ordered Sc0.5Al0.5N (I41/amd), 9 GPa / PBE / theoretical density 4.249 g/cm^3 / mean NN distance 2.026 Å / smallest separation between any aluminum atom and another atom 1.978 Å
cristobalite-type germania (P41212) / r2SCAN (remark: doubtful) / energy per atom referenced to the P63/mmc structure -118.4 meV per atom
ordered FeGe0.25Si0.75 (R3) / PBEsol / a-axis length 6.299 Å / c 7.781 Å / theoretical density 7.085 g/cm^3 / mean NN distance 2.290 Å
Ta-W compound TaW (Imma) / r2SCAN / aggregate shear-wave velocity VS 2.236 km s⁻¹ / Debye temperature from elastic constants 291.2 K
Cu-Ta compound Cu5Ta3 (P-6m2) / PBE / mean atomic volume 15.0 Å³ per atom
Al3Ga3P5As (P3m1), under biaxial strain of -0.5% in the (0001) plane / HSE06@PBE / calculated minimum direct energy gap 2.293 eV
strontium technetium oxide Sr3Tc2O8 (R-3m) / PBEsol / electronic DOS in a window of about ±0.4 eV centered on the Fermi energy 0.743 states/eV per atom
zinc chloride (R-3m) / PET-OMAD-S+D3(BJ) (machine-learned potential) / elastic constant C44 5.99 GPa / νH 0.295
PtCoNiSi6 (I4mm) / PET-OMat-S (machine-learned potential) / modulus of rigidity (Hill average) 41.89 GPa / E_Hill 114.7 GPa / elastic constant C11 217.8 GPa / elastic constant C12 91.24 GPa / elastic constant C13 125.7 GPa / elastic constant C33 201.3 GPa
zirconium pentatelluride (Cmcm) / r2SCAN+SOC (remark: doubtful: it includes the strain energy of another functional's geometry) / enthalpy of formation -0.56 eV/atom
rhombohedral germanium telluride, under biaxial strain of -2.4% in the (0001) plane / LDA (remark: without LO-TO splitting) / highest phonon wavenumber at q = 0 (without LO–TO splitting) 149 cm⁻¹ [measured: unstrained GeTe (rhombohedral ferroelectric, R3m): highest zone-centre phonon = 127 cm⁻¹ (Raman scattering)]
hafnium cobalt germanide Hf4Co7Ge6 (Im-3m), under biaxial strain of -1.5% in the (110) plane / PBE / mean atomic volume 13.9 Å³ per atom
4H hexagonal silver / MACE-MPA-0 (machine-learned potential) / frequency of the lowest Γ-point optical mode (negative values denote imaginary frequencies) 45.79 cm⁻¹
tantalum tungsten oxide TaW3O8 (Pmmm) / PBE / mean atomic volume 11.4 Å³ per atom
Y3GeN3O2 (Fmm2), +1.5% biaxial strain in the (001) plane / r2SCAN / mean atomic volume 12.9 Å³ per atom
Zr2SnCGe2 (I-4m2), under biaxial strain of -1.5% in the (001) plane / LAK (remark: doubtful) / strain-induced change in total energy 2.749 meV per atom
sodium manganese vanadium oxide Na2MnV3O8 (R3c) / PBE+U / maximum local spin moment 4.580 Bohr magnetons
zinc magnesium iron hydride ZnMgFeH6 (F-43m) / MACE-MPA-0+D3(BJ) (machine-learned potential) / mean atomic volume 6.7 Å³ per atom
BaFe2TiO6 (R3), -1% uniaxial strain along [0001] / HSEsol / magnetization M 0.00 μB per atom
ordered Na0.5Li0.5Ta0.5Nb0.5O3 (R3) / SCAN / enthalpy of formation -2.81 eV/atom
NiPtGeSi (P21/m), +6.75% [001]/[010] shear strain / optB88-vdW / electronic DOS in a window of about ±0.2 eV centered on the Fermi energy 0.372 states/eV per atom
Ba3HfZr2O9 (Cmmm), -1.5% biaxial strain in the (001) plane / PBEsol (remark: doubtful) / mh* (harmonic average over directions) 1.152 mₑ
ZnGeCl6, ultrathin sheet / PBEsol / conduction band minimum below the vacuum level 5.20 eV
ScZnInO4 (R3m) / PBE (remark: doubtful) / mh* (harmonic average over directions) 2.029 mₑ
HfZrN2 (P4/mmm), +1% biaxial strain in the (001) plane / PBE / frequency of the lowest Γ-point optical mode (negative values denote imaginary frequencies) 170.9 cm⁻¹
Ca6N2SbAs (Fm-3m) / PBE / a-axis length 9.647 Å / theoretical density 3.441 g/cm^3 / mean NN distance 2.612 Å / shortest As–X distance (X in the first shell) 3.411 Å / longest As–X distance (X = first-shell neighbor) 3.411 Å
Al-In-Mn-Ni compound AlInMnNi (P4/mmm), under biaxial strain of +3% in the (001) plane / PBEsol / mean atomic volume 14.2 Å³ per atom
Si4CGe3 (Amm2), +0.8% uniaxial strain along [010] / GFN1-xTB (tight binding) / electronic DOS in a window of about ±0.2 eV centered on the Fermi energy 0.158 states/eV per atom / strain-induced change in total energy 0.466 meV per atom / σ (uniaxial, tension positive) 0.971 GPa
Sc-Ag-Al compound Sc2Ag5Al (R-3m), -1% [11-20] uniaxial strain / PBE / electronic DOS in a window of about ±0.2 eV centered on the Fermi energy 0.609 states/eV per atom / strain-induced change in total energy 0.283 meV per atom / σ (uniaxial, tension positive) -0.463 GPa
GeSiO4 (P21/c), +2% uniaxial strain along [001], other dimensions held / PET-OMAD-S+D3(BJ) (machine-learned potential) / strain-induced change in total energy 4.602 meV per atom / σ (uniaxial, tension positive) 8.564 GPa
HfSeTe (P-6m2) / PBE+D3(BJ) / enthalpy of formation -0.90 eV/atom
manganese zinc oxide MnZn5O6 (Cm) / MACE-MPA-0 (machine-learned potential) (remark: not the ground state) / modulus of rigidity (Hill average) 35.60 GPa / E_Hill 97.66 GPa / νH 0.372 / longitudinal wave speed cL in a polycrystal 5.788 km s⁻¹ / aggregate shear-wave velocity VS 2.615 km s⁻¹ / Debye temperature from elastic constants 376.3 K